Simulation summary

Crystal & Space group & System & Theory & Average volume per atom [Å³/atom] & experiment \\
\hline
HoNiSb & F-43m & - & MACE-MPA-0 (machine-learned potential) & 21.3 & volume 20.74 Å³/atom (diffraction) \\
tetragonal BST50 & No. 107 & +2% (100) biaxial strain & PET-OMat-S (machine-learned potential) & 13.3 & - \\